AsCaLi (P6_3/mmc), keeping the LiSrAs lattice / WC / calculated smallest direct gap: 1.143 eV
ordered Mg0.5Hg0.5Te (I-42d) / SCAN0 / calculated smallest direct gap: 2.226 eV
Cd3Se3TeZn (Pm) / LC-ωPBE / calculated smallest direct gap: 6.200 eV
ordered Ge0.25Si0.75 (P3m1) / ωB97X / calculated smallest direct gap: 5.727 eV
N2TiZn (I-42d), under +1.12% shear between [001] and [100] / HSE06 / calculated smallest direct gap: 3.706 eV
Cd2Cl7Na3 (I4/mmm) / vdW-DF-C09 / calculated smallest direct gap: 2.611 eV
ordered MgS0.5Te0.5 (P3m1) / rSCAN / calculated smallest direct gap: 2.086 eV
AgIn3Sb2Te2 (P-4m2), +2% equibiaxial strain in (001) / HSE06 / calculated smallest direct gap: 0.299 eV
β-N4Si3 (P6_3/m), +2% uniaxial strain parallel to [0001] / PBEsol / calculated smallest direct gap: 4.083 eV [lab value: unstrained N4Si3 (γ, spinel, Fd-3m): band gap 5.05 eV (direct)]
greenockite (CdS), +1% uniaxial strain parallel to [1-100] / HSE06 / calculated smallest direct gap: 1.963 eV [lab value: unstrained CdS (P63mc): band gap 2.42 eV]
Li3S3Sc2Te3Y (P31m) / GLLB-SC / calculated smallest direct gap: 2.875 eV
LiNbO3 (P4mm) / QSGW / calculated smallest direct gap: 5.509 eV [lab value: LiNbO3 (R3c): smallest direct gap 3.8 eV (single crystal, optical absorption)]
AuPS2 (Pm) / HSE06+D3 / calculated smallest direct gap: 1.716 eV
Ge5SSeTe3 (Cm), -1% biaxial strain in the (001) plane / LDA / calculated smallest direct gap: 0.461 eV
layered hexagonal NSc / HSE06 / calculated smallest direct gap: 2.280 eV [lab value: NSc (rock-salt, Fm-3m): smallest direct gap 2.1 eV]
AlSeCl7 (P1) / r²SCAN0 / calculated smallest direct gap: 5.053 eV
BaSe3 (P-421m), +3.6% uniaxial strain along [100], other dimensions held / HSE06 / calculated smallest direct gap: 1.877 eV [lab value: unstrained BaSe3 (P-421m): smallest direct gap 1.7 eV (powder, optical absorption edge)]
Ga2Te3 (I4_1md), -1.5% equibiaxial strain in (001) / optPBE-vdW / calculated smallest direct gap: 0.980 eV
AlMg2NaS4 (I-42m), +1.2% equibiaxial strain in (100) / r²SCAN / calculated smallest direct gap: 4.081 eV
AlLiSe4Si (I-4) / HSE12 / calculated smallest direct gap: 3.983 eV / shear modulus (Hill average): 18.93 GPa / Young's modulus (Hill average): 46.98 GPa / elastic constant C11: 48.90 GPa / elastic constant C12: 10.70 GPa / elastic constant C13: 27.52 GPa
Rb4TeSeS4 (Cm), on the lattice of Cs4TeSeS4 / DD-RSH-CAM / calculated smallest direct gap: 3.193 eV
scheelite GeO4Zr, P = 5 GPa / LDA / calculated smallest direct gap: 4.139 eV
AuBrRb2 (Fm-3m), keeping the Cs2AuBr lattice / r²SCAN / calculated smallest direct gap: 3.411 eV
Ca3Zn5S7Se (P3m1) / DD-r²SCANH / calculated smallest direct gap: 3.191 eV